Simulation summary

With rVV10, we obtain for ordered W0.25Mo0.75S0.75Te1.25 in Cm, no. 8 a calculated maximum bandgap in the neighbourhood of the Fermi energy of 0.446 eV and a calculated E_gap (HOMO-LUMO) of 0.446 eV.
With LAK, we obtain for HfSnTe3S in Pm, no. 6 a calculated Eg of 0.00 eV.
With GGA-PBE, we obtain for the (110) surface of ZrGeTe4 in Cmc21 (3.9 Å film) a surface energy of 0.31 J m-2.
With r²SCAN, we obtain for an aluminum-for-silicon substitution in MoSiC2 in P63mc, no. 186 (1 in 8) a density of electronic states g(E) within roughly 0.4 eV on either side of the Fermi level of 0.407 states/eV per atom.
With GGA-PBEsol, we obtain for neutral aluminum on the tantalum site in Ti2TaAl5 in P4/mmm, no. 123 (32-atom cell) an average nearest-neighbor outward relaxation at the defect site of -0.028 Å and a greatest distance moved by any host atom of 0.092 Å.
With GGA-PBEsol, we obtain for a gallium-for-silicon substitution (next to 2 Co and 2 Ni) in Co3NiSi8 in P-1, no. 2 (1 in 24) a density of electronic states g(E) within roughly 0.4 eV on either side of the Fermi level of 0.293 states/eV per atom.
Calculations on the (110) facet of tetrataenite (NiFe) (3.5 Å film) with RPBE yield a density of electronic states g(E) within roughly 0.2 eV on either side of the Fermi level of 0.954 states/eV per atom, a spin polarization near the Fermi level of -68.20 % and a largest single-site spin moment (m_max) of 2.985 μB.
With GGA-PBEsol, we obtain for orthorhombic Mo2C(010) surface (6.0 Å film) a surface energy of 3.40 J m-2.
With r²SCAN, we obtain for Al2NP(11-20) surface in R-3m, no. 166 (7.8 Å film) a work function Φ of 4.71 eV.
Calculations on TaMoSe4 in P-6m2 with GGA-PBE yield a density of electronic states g(E) within roughly 0.4 eV on either side of the Fermi level of 0.363 states/eV per atom.
Calculations on a free-standing 2D crystal of ordered In0.5Ga0.5S in R3m, no. 160 (4 layers) with PBE+D4 (remark: doubtful) yield an EA of 5.34 eV.
Calculations on a tellurium-for-selenium substitution in Ta2Se in P4/nmm, no. 129 (1 in 8) with r2SCAN+D3(BJ) yield a density of electronic states g(E) within roughly 0.4 eV on either side of the Fermi level of 0.519 states/eV per atom.
With PBE+D3(BJ), we obtain for a tellurium-for-sulfur substitution (site 2 of 3) in SnSSe in P3m1, no. 156 (1 in 12) a lattice parameter along the a axis of 3.773 Å, a cell length c of 18.02 Å, a mean dopant-site bond length (CN = 3) of 2.882 Å and a relative change in mean atomic volume of 1.864 %.
With GGA-PBE, we obtain for cubic ZnSe(110) surface (10.0 Å film) an IP of 5.64 eV. Experiment gives it an ionisation energy of 6.82 eV ((110) face).
With GGA-PBEsol, we obtain for TiVCo2Si2(010) surface in P21/m, no. 11 (7.3 Å film) a density of electronic states g(E) within roughly 0.2 eV on either side of the Fermi level of 1.210 states/eV per atom.
With GGA-PBE, we obtain for a neutral N vacancy in InAlN2 in I-42d (32-atom cell) (remark: doubtful) a net spin magnetic moment per cell of 0.087 μB and a largest single-site spin moment (m_max) of 0.010 μB.
Calculations on BiSbSeTe2 in R3m, no. 160 with HSE yield a calculated Eg (direct) of 0.201 eV.
Calculations on Pd3Pt3Si2Ge in Pm with GGA-PBEsol yield a mean bond length at the Ge site for 9-fold coordination of 2.646 Å and a mean bond length at the Si site for 9-fold coordination of 2.517 Å.
With GGA-PBEsol, we obtain for a neutral O vacancy (site 3 of 4) in SnGe2SiO8 in Imm2 (36-atom cell, from the pure elements) an E_f of 4.06 eV.
Calculations on Fe2RhCo in P4/mmm, no. 123 with GGA-PBEsol yield a mean atomic volume of 12.1 Å^3/atom.
With GGA-PBE, we obtain for a neutral antimony vacancy (site 2 of 3) in La2AgCuSb4 in P-4m2, no. 115 (32-atom cell) a density of electronic states g(E) within roughly 0.4 eV on either side of the Fermi level of 0.280 states/eV per atom.
Calculations on SrAgSF in P4/nmm, no. 129 with PET-OMat-S (machine-learned potential) yield a mean atomic volume of 19.3 Å^3/atom.
With rSCAN, we obtain for a thin (11-20)-oriented layer of ordered Cd0.5Hg0.5S (about 8 Å thick) an IP of 6.21 eV.
With GGA-PBEsol, we obtain for In2B3AlAs6 in Cm, no. 8 a density ρ of 5.289 g/cm³, an average nearest-neighbor distance ⟨dNN⟩ of 2.196 Å, a lattice parameter along the a axis of 12.57 Å, a b-axis length of 3.723 Å, a cell length c of 11.03 Å and a conventional-cell β of 116.0 deg.
With LDA+U, we obtain for 2H-CuInO2(11-20) surface (5.0 Å film) an IP of 5.17 eV.
Calculations on CrVO4-type PVO4 with revTPSS (remark: not the ground state) yield a largest single-site spin moment (m_max) of 1.841 μB. Measurements on PVO4 (Cmcm) find an ordered moment of 0.8 μB (for V, at 2 K, by neutron diffraction, on a powder).
Calculations on a neutral selenium vacancy (site 1 of 2) in Hf3SSe2Te3 in P3m1, no. 156 (36-atom cell) with r2SCAN+D3(BJ) yield a density of electronic states g(E) within roughly 0.4 eV on either side of the Fermi level of 0.278 states/eV per atom.
With GGA-PBE, we obtain for FePt2Ni in P4/mmm a density of electronic states g(E) within roughly 0.2 eV on either side of the Fermi level of 1.110 states/eV per atom, an average electron speed at the Fermi level of 3.479 10⁵ m/s, a spin polarization near the Fermi level of -45.70 % and a largest single-site spin moment (m_max) of 2.960 μB.
Calculations on a free-standing 2D crystal of tetradymite-type Bi2Se2Te (2 layers) with PBE0@PBE yield an EA of 4.37 eV.
Calculations on B2 RuSi(110) surface (16.6 Å film) with GGA-PBE yield a surface energy of 1.58 J m-2.
Calculations on a neutral nitrogen interstitial in fcc Ir (27-atom cell) with r²SCAN yield a density of electronic states g(E) within roughly 0.4 eV on either side of the Fermi level of 0.874 states/eV per atom.
Calculations on Y substituting for Zr in C15 ZrMo2 in Fd-3m (1 in 8) with r²SCAN yield a lattice parameter along the a axis of 7.621 Å, a mean dopant-site bond length (CN = 16) of 3.213 Å and a relative change in mean atomic volume of 0.879 %.